With DFT (LDA), we obtain for orthorhombic Al2Mg(010) surface in Cmmm (6.3 Å film) a work function of 4.08 eV.
Calculations on the (001) surface of Co3Ni2Si10 in C2/m (8.0 Å film) with DFT-PBEsol yield a computed band gap of 0.00 eV.
Calculations on tetragonal PtS (under -1% of biaxial strain in the (001) plane) with DFT-PBEsol yield a lattice constant a of 3.439 Å and a lattice constant c of 6.120 Å. Experiment gives unstrained PtS (P42/mmc) a = 3.47, c = 6.11 Å (X-ray powder diffraction).
Calculations on a Zn dopant on a Ga site (Zn_Ga) in monoclinic Al3Ga2InP6 in Cm (1 in 6) with DFT-PBEsol yield a substitution energy of 1.09 eV.
With DFT (LDA), we obtain for cubic MgCa3Se4 in Pm-3m an energy of formation of -1.96 eV/atom.
With DFT-r2SCAN, we obtain for orthorhombic MoTi3N2(010) surface in Imm2 (8.3 Å film) a mean distance to the nearest neighbour of 2.021 Å, a distance between the film's outermost nuclei of 6.493 Å and a shortest distance between two atoms of 1.958 Å.
With HSEsol, we obtain for a sheet of BP in P63/mmc (1 layer) a computed band gap of 1.34 eV. Experimentally, bulk BP (adamantine, F-43m) has a band gap of 2.0 eV (300 K).
With DFT-PBE, we obtain for delta-HfN(110) surface (9.5 Å film) a density of states within about 0.2 eV of the Fermi level of 0.435 states/eV per atom.